Compound; Symmetry; System; Functional; Remark; Highest zone-center phonon [cm-1]; expt.
tetragonal BeHgGeTe₄; I4̄; -; r2SCAN; without LO-TO splitting; 437; -
trigonal MoSiGe; P3₂12; external pressure of 3 GPa; HSE06; without LO-TO splitting; 377; -
tetragonal GaAl₂PAs₂; I4̄m2; -1% uniaxial deformation along [001]; r2SCAN; without LO-TO splitting; 422; -
rhombohedral CaCdBr₂; R3̄m; -; LDA; without LO-TO splitting; 252; -
rhombohedral GST124; R3m; +3% uniaxial deformation along [112̄0]; r2SCAN+rVV10; without LO-TO splitting; 181; GeSb2Te4 (alloy, R-3m): highest zone-centre phonon 172.5 cm⁻¹ (film, Raman scattering at 633 nm)
cubic NbFeP; F4̄3m; -; PET-OMat-S+D3(BJ) (machine-learned potential); without LO-TO splitting; 334; -
MgCd2Zn2O5; R3m; +2% biaxial strain in the (10-10) plane, other dimensions held; HSE06; without LO-TO splitting; 600; -
PbS; P21/m; at 6 GPa; PET-OMAD-S (machine-learned potential); without LO-TO splitting; 272; PbS (Fm-3m) at ambient pressure: highest zone-centre phonon 65 cm⁻¹ (at 300 K)
triclinic Ag₂InGaSeTe₃; P1; external pressure of 2 GPa; HSE06; without LO-TO splitting; 235; -
BaSrAuAs; F-43m; -; HSE06; without LO-TO splitting; 107; -
tetragonal LiCa₂NS; P4/mmm; -; PBEsol; without LO-TO splitting; 662; -
tetragonal V₂W; I4/mmm; -; MACE-MPA-0 (machine-learned potential); without LO-TO splitting; 277; -
monoclinic BiSbAlS₄Br; Cm; -0.8% biaxial strain parallel to (001); HSE06+D3(BJ); without LO-TO splitting; 374; -
B6C; R-3m; -; HISS; without LO-TO splitting; 1274; -
trigonal CsYCdCl₆; P312; -; r2SCAN; without LO-TO splitting; 260; -
Al4As3Bi; P-43m; -; PBEsol; without LO-TO splitting; 373; -